revPBE predicts that SnHfO4(1 1 0) surface in I41md (d_slab = 7.3 Å) has a calculated lowest direct bandgap of 2.429 eV. HSE predicts that MgHgZnTe3(11-20) surface in P3m1 (d_slab = 11.2 Å) has a calculated lowest direct bandgap of 2.015 eV. GGA-PBE predicts that RbKH2(11-20) surface in R-3m (d_slab = 6.2 Å) has a calculated lowest direct bandgap of 2.337 eV. GGA-PBEsol gives AgInSe2(11-20) surface in P3m1 (d_slab = 6.4 Å) a calculated lowest direct bandgap of 1.010 eV. Experiment gives bulk AgInSe2 (I-42d) a band gap of 1.18 eV. HSE gives the (11-20) surface of Al2PSb in R3m (10.3 Å film) a calculated lowest direct bandgap of 1.411 eV. GGA-PBEsol gives Mg3H2Cl4 in I4/mmm a calculated lowest direct bandgap of 3.735 eV. r²SCAN predicts that CdHgTe2 in R3m has a calculated lowest direct bandgap of 0.207 eV. HSE06@PBE predicts that the (001) surface of SnSi3 in Cmcm (6.0 Å film, hydrogen-capped) has a calculated lowest direct bandgap of 2.075 eV. HSE06@PBE gives CsTlClI(1 1 0) surface in P4mm (d_slab = 10.2 Å) a calculated lowest direct bandgap of 3.414 eV. PBE0@PBE predicts that cubic InP(1 1 0) surface in F-43m (d_slab = 16.9 Å) has a calculated lowest direct bandgap of 2.131 eV. When bulk InP (zinc-blende, F-43m) is measured, the band gap is 1.29 eV. PBE0@PBE predicts that monoclinic HfO2 in P21/c has a calculated lowest direct bandgap of 6.672 eV. Experiment gives it a smallest direct gap of 5.61 eV (monoclinic, powder, 300 K, diffuse reflectance). HSE06@PBE predicts that the (010) surface of MgSn2O3 in P21/m (8.0 Å film) has a calculated lowest direct bandgap of 2.499 eV. HSE06@PBE gives the (100) surface of HfZrO4 in I-4m2 (8.0 Å film) a calculated lowest direct bandgap of 6.220 eV. PBE+D4 gives the (100) surface of InGa2P2As in Imm2 (8.1 Å film) a calculated lowest direct bandgap of 1.371 eV. HSE gives the (11-20) surface of Al2NP in P3m1 (8.7 Å film) a calculated lowest direct bandgap of 1.966 eV. r2SCAN+D3(BJ) gives a sheet of 1T-SnSe2 in P-3m1 (2 layers) a calculated lowest direct bandgap of 1.319 eV. When bulk SnSe2 (CdI2 type, P-3m1) is measured, the smallest direct gap is 1.97 eV (single crystal, 77 K, allowed direct transitions, optical absorption edge). LDA predicts that ZnWO4 in C2/c has a calculated lowest direct bandgap of 3.068 eV. RPBE predicts that SnSi2(1 0 0) surface in I41/amd (slab thickness 8.2 Å, H-passivated) has a calculated lowest direct bandgap of 0.819 eV. GGA-PBEsol gives Sc3Ga2N5(0 0 1) surface in C2/m (d_slab = 9.8 Å) a calculated lowest direct bandgap of 0.884 eV. GGA-PBEsol predicts that Hg2Zn3S5 in R3m has a calculated lowest direct bandgap of 0.304 eV. HSEsol predicts that CuPt-ordered InGaAs2(11-20) surface in R3m (d_slab = 8.4 Å) has a calculated lowest direct bandgap of 1.511 eV. In the lab, Ga0.5In0.5As (alloy, F-43m) shows a band gap of 0.72 eV (polycrystal, 300 K, direct, n = 5e16 to 2.5e18 cm-3, photoconductivity). HSE06@PBE predicts that ZrSSe(1 1 0) surface in Imma (d_slab = 8.0 Å) has a calculated lowest direct bandgap of 1.500 eV. LAK predicts that the (111) surface of fluorite CdF2 in Fm-3m (19.0 Å film) has a calculated lowest direct bandgap of 3.962 eV. Measurements on bulk CdF2 (Fm-3m) find a smallest direct gap of 8.4 eV. GGA-PBE gives the (100) surface of Ga2Al3Sb5 in C2 (19.4 Å film) a calculated lowest direct bandgap of 0.615 eV. HSE06@PBE predicts that BaSrF4(11-20) surface in R-3m (d_slab = 6.5 Å) has a calculated lowest direct bandgap of 7.172 eV. HSE06@PBE gives Hf2ZrS6 in C2/m a calculated lowest direct bandgap of 1.860 eV. LDA gives In2GaPAs2(11-20) surface in P3m1 (d_slab = 6.2 Å) a calculated lowest direct bandgap of 0.677 eV. LDA gives a sheet of CdCl2 in P-4m2 (5L) a calculated lowest direct bandgap of 2.837 eV. Experimentally, bulk CdCl2 (R-3m) has a band gap of 6.4 eV (single crystal, near-normal-incidence reflectance). GGA-PBEsol gives rhombohedral Al4C3(11-20) surface (d_slab = 8.4 Å) a calculated lowest direct bandgap of 1.165 eV. GGA-PBEsol predicts that Na2MgSn(10-10) surface in P63/mmc (d_slab = 4.3 Å) (remark: doubtful: the gap is so narrow that the bands may be crossed or inverted) has a calculated lowest direct bandgap of 0.073 eV. r²SCAN predicts that KAlMo2O8(10-10) surface in P-3m1 (d_slab = 4.9 Å) has a calculated lowest direct bandgap of 0.847 eV. PBE+D3 gives monoclinic InSe in C2/m a calculated lowest direct bandgap of 1.214 eV. When InSe (layered) is measured, the smallest direct gap is 1.42 eV (optical).